Simulation summary

When monoclinic TiTa2NbC4 (space group Cm, #8) is calculated with SevenNet-l3i5 (machine-learned potential), the volume is 11.0 Å³ per atom.
Experiment gives unstrained Sr3Ru2O7 (I4/mmm) a volume of 12.96 Å³/atom (diffraction). We ran PBEsol on tetragonal Sr3Ru2O7 (-4.5% uniaxial strain along [110]) and found that its volume is 12.6 Å³ per atom.